Computed values

Task: estimate the CHGNet 0.3.0 (machine-learned potential) result for Na2InBiI6 (R3) ((0001)-plane biaxial strain: +1%).
Answer: strain energy per atom 0.200 meV per atom and half-trace of the in-plane stress tensor (compression negative) 0.076 GPa

Q: What does DFT-HSE06 give for Zr2Te (Cmcm) (+1.5% biaxial strain in the (010) plane)?
A: The volume per atom is 22.5 A^3/atom.

Task: estimate the SevenNet-0 (machine-learned potential) result for LaIn2O4 (Cmcm).
Answer: volume per atom 14.8 A^3/atom

Q: What does DFT-r2SCAN give for Ca4Al2Ge2AsP (Pm) (lattice fixed to that of Sr4Al2Ge2AsP)?
A: The computed minimum direct energy gap is 0.879 eV.

Task: estimate the r2SCAN+SOC result for L12 LaSn3 (Pm-3m).
Answer: N(E) within ~0.4 eV of EF 0.536 states/eV per atom

Task: estimate the MS2 result for Nb4InAlC2 (P-6m2) (lattice fixed to that of V4InAlC2).
Answer: N(E) within ~0.2 eV of EF 0.349 states/eV per atom

Task: estimate the TASK result for Sr3TiFe2O9 (P4/mmm) (+1.6% uniaxial strain along [110]).
Answer: N(E) within ~0.4 eV of EF 0.128 states/eV per atom, electron spin polarization in an energy window around EF 36.88 % and maximum local spin moment 3.627 μB

Q: What does HSEsol give for Li2MgBeN2 (R3m)?
A: The computed minimum direct energy gap is 4.158 eV and the directionally averaged hole effective mass (harmonic mean) is 0.737 m₀.

Q: What does DFT-r2SCAN give for CaZn (Cmcm)?
A: The volume per atom is 26.2 A^3/atom.

Q: What does DFT-PBEsol give for CaZnO2 (Pmmn) (-2.4% biaxial strain in the (001) plane) (remark: doubtful)?
A: The directionally averaged hole effective mass (harmonic mean) is 0.863 m₀.

Task: estimate the DFT-PBEsol result for MgTaOs2 (P4/mmm).
Answer: mass density 15.89 g/cm3, average nearest-neighbor distance 2.700 angstrom, cell parameter a 3.140 angstrom, cell parameter along the c axis 6.207 angstrom and ⟨d⟩ from the Os site to its 14 NNs 2.888 angstrom

Task: estimate the r2SCAN-L result for Ti2ZnN (P63/mmc) (+3.38% shear strain between [0001] and [11-20]).
Answer: N(E) within ~0.2 eV of EF 0.542 states/eV per atom

Q: What does optB86b-vdW give for Rb3CoH6 (Fm-3m) ((111)-plane biaxial strain: +2.4%)?
A: The electron band mass is 0.70 m₀.

Task: estimate the DFT-r2SCAN result for Ta2TiNb12 (I4/m).
Answer: N(E) within ~0.4 eV of EF 1.381 states/eV per atom

Q: What does DFT (LDA) give for Mn2FeNi3 (P4/mmm)?
A: The magnetic moment per atom is 0.61 μB per atom.

Task: estimate the DFT-HSE06 result for wurtzite cadmium(II) selenide (P63mc).
Answer: computed minimum direct energy gap 1.536 eV and directionally averaged hole effective mass (harmonic mean) 0.280 m₀
In experiments on it, the band gap is 1.75 eV (wurtzite, 298 K) and the hole mass is 0.6 m_e.

Task: estimate the M06-HF result for CuAg3Hg2Si2S8 (P1) (at 1.5 GPa).
Answer: computed Eg 7.05 eV

Task: estimate the DFT-r2SCAN result for NiCo6In (P4/mmm).
Answer: heat of formation 0.10 eV per atom

Task: estimate the DFT-PBEsol result for Cd2Gd (Fd-3m).
Answer: N(E) within ~0.2 eV of EF 1.066 states/eV per atom, electron spin polarization in an energy window around EF 20.02 % and maximum local spin moment 6.911 μB

Task: estimate the DFT-r2SCAN result for Y4AuZn (P4/mmm) ((001)-plane biaxial strain: -1.2%).
Answer: ε⊥ (normal to the (001) plane) 1.132 %

Task: estimate the TM result for ReFeCoGe (F-43m).
Answer: N(E) within ~0.2 eV of EF 0.575 states/eV per atom, ⟨vF⟩ 2.994 10⁵ m/s, electron spin polarization in an energy window around EF 46.63 % and maximum local spin moment 1.604 μB

Task: estimate the rev-vdW-DF2 result for Sn3Pt2S7Se3 (P3m1).
Answer: heat of formation -0.44 eV per atom

Task: estimate the r2SCAN+D3(BJ) result for Bi8TeSe3O2 (Pm).
Answer: ⟨d⟩ from the O site to its 6 NNs 2.698 angstrom

Q: What does EAM (force field) give for Co3Ni2 (P-3m1)?
A: The Voigt–Reuss–Hill shear modulus is 69.87 GPa, the Young's modulus (Voigt–Reuss–Hill average) is 184.9 GPa, the second-order elastic constant C11 is 280.9 GPa, the second-order elastic constant C12 is 150.2 GPa, the second-order elastic constant C13 is 101.3 GPa and the second-order elastic constant C33 is 305.4 GPa.

Task: estimate the PET-MAD-S 1.6+D3(BJ) (machine-learned potential) result for Ba3ZrTi2O9 (Pmm2) (P = 3 GPa).
Answer: volume per atom 13.2 A^3/atom

Q: What does HSEsol give for hexagonal close-packed aluminium?
A: The computed Eg is 0.00 eV.
In experiments on Al (Fm-3m), the band gap is 0 eV (a metal, no gap).

Task: estimate the MACE-MPA-0 (machine-learned potential) result for Ni3In (P63/mmc).
Answer: heat of formation -0.07 eV per atom
As measured, Ni3In (P63/mmc) has a formation enthalpy of -46.93 kJ/mol (298.15 K, experimental value quoted from Schmid).

Task: estimate the DFT-r2SCAN result for Hg2Be3Se3Te2 (Cm).
Answer: electron band mass 0.15 m₀

Task: estimate the DFT-PBEsol result for CaHfCl6 (R-3).
Answer: volume per atom 26.3 A^3/atom

Task: estimate the SevenNet-0 (machine-learned potential) result for CdSbSe2I (C2/m).
Answer: bulk modulus K 13 GPa

Q: What does DFT (LDA) give for YHBrI (P-3m1)?
A: The volume per atom is 22.6 A^3/atom.

Task: estimate the DFT (LDA) result for C2N2O6S2 (C2/c) (P = 1.5 GPa).
Answer: electron band mass 3.48 m₀